Computed values

Formula, Symmetry, Case, expt., Functional, V/N [A^3/atom]
YZrB4, P6/mmm, 1 + 1 superlattice, -, MACE-MPA-0 (machine-learned potential), 11.1
BaSrCa2Zn2Te6, No. 38, -, -, HISS, 32.9
LiMoOsAl, No. 216, -, -, mBEEF, 13.4
SrSnO3, No. 12, -, SrSnO3 (Pnma): volume = 13.13 Å³/atom (diffraction), r²SCAN+rVV10, 14.7
YbCo2, Fd-3m, +1% biaxial strain in the (001) plane, unstrained YbCo2 (Fd-3m): volume = 15.04 Å³/atom (diffraction), r2SCAN, 14.9
zinc blende HgTe, -, -, volume = 33.50 Å³/atom (diffraction), Stillinger-Weber (force field), 33.7
InB2P3, No. 156, -, -, rev-vdW-DF2, 15.9
Ga2PAs, No. 156, -, -, r²SCAN+SOC, 21.5
KLiCdO2, No. 156, -, -, MACE-MPA-0 (machine-learned potential), 15.2
Pd5AgTe, No. 123, -, -, HSE06, 17.1
BeZn3Se3Te, No. 160, -, -, r2SCAN, 22.8
Au, -, "(111) biaxial strain, ε = -3%", unstrained Au (Fm-3m): volume = 16.96 Å³/atom (diffraction), N12, 16.9
Sr2Zn3, No. 71, -, -, MACE-MPA-0 (machine-learned potential), 27.0
GaAlN2, No. 160, at 4 GPa, -, PET-OMAD-S (machine-learned potential), 10.7
In3Ga3Sb2As2P2, Cm, -, -, r²SCAN+D3(BJ)-ATM, 26.2
Sr4HfPbO8, P2/m, -, -, LDA, 14.7
Bi3SbSeTe5, No. 8, -, -, r²SCAN+D3(BJ), 33.5
Mg3Hf4Zr2, No. 2, -, -, SG4, 22.3
2H-SnS2, No. 164, -, -, PET-OMAD-S+D3(BJ) (machine-learned potential), 21.0
Zr2Ir3Al2, No. 166, -, -, mBEEF, 17.1
Mg2HgO3, No. 131, -, -, HSE06, 16.9
WAg2Ni, Pmmm, -, -, HSEsol+SOC, 14.7
nine-layer rhombohedral BaRuO3, -, -0.8% [0001] uniaxial strain, unstrained BaRuO3 (R-3m): volume = 13.78 Å³/atom (diffraction), PET-MAD-S 1.6 (machine-learned potential), 13.7
Mg2GeSn, No. 139, -, -, HISS+SOC, 21.1